Computed values

DFT (PBEsol) run on cobalt monosilicide (CoSi) [C2/m, monoclinic] finished: bulk modulus = 232 GPa [experiment: CoSi (P213): bulk modulus 207 GPa]